Computed values

In experiments on CuBiSCl2 (Cmcm), the volume is 21.81 Å³/atom (diffraction). Calculations on CuBiSCl2 in Cmcm with DFT-PBEsol (remark: doubtful: it relaxed to a cell whose proportions differ from the given one's by over 8%) yield a volume per atom of 21.0 Å^3/atom.

When SiO2 (P41212) at ambient pressure is measured, the volume is 14.36 Å³/atom (301 K, diffraction). Calculations on alpha-cristobalite SiO2 (under 8 GPa) with r2SCAN+D4 yield a volume per atom of 10.9 Å^3/atom.

With DFT (r2SCAN), we obtain for Si3As3N in P6_3/m a volume per atom of 20.3 Å^3/atom.

With DFT (r2SCAN), we obtain for Mo2Ru2CP3 in P3m1 a volume per atom of 13.2 Å^3/atom.

With vdW-DF2, we obtain for Li4SiGeO6 in Cm ([001] axis strained uniaxially by +2.4%) a volume per atom of 11.2 Å^3/atom.

Calculations on In2GaAlN4 in P3m1 ((0001) plane strained biaxially by -0.8%) with GFN1-xTB (tight binding) yield a volume per atom of 14.7 Å^3/atom.

When TlPbI3 (Cmcm) is measured, the volume is 40.81 Å³/atom (diffraction). Calculations on TlPbI3 in Cmcm with DFT-PBE yield a volume per atom of 43.6 Å^3/atom.

When unstrained Na5CoSO2 (P4/mmm) is measured, the volume is 18.92 Å³/atom (diffraction). Calculations on Na5CoSO2 in P4/mmm (-1.5% biaxial strain in the (001) plane) with MACE-MPA-0 (machine-learned potential) yield a volume per atom of 19.1 Å^3/atom.

With PET-OMat-S (machine-learned potential), we obtain for PbTiCSn in P3m1 a volume per atom of 21.5 Å^3/atom.

As measured, Pt (Fm-3m) at ambient pressure has a volume of 15.08 Å³/atom (diffraction). Calculations on Pt in Fm-3m (under 6 GPa) with DFT-PBE yield a volume per atom of 15.3 Å^3/atom.

Calculations on Cu2GeSTe2 in P3m1 with PET-MAD-S 1.6 (machine-learned potential) yield a volume per atom of 19.9 Å^3/atom.

With MACE-MPA-0 (machine-learned potential), we obtain for TiNbS4 in P-4m2 a volume per atom of 18.3 Å^3/atom.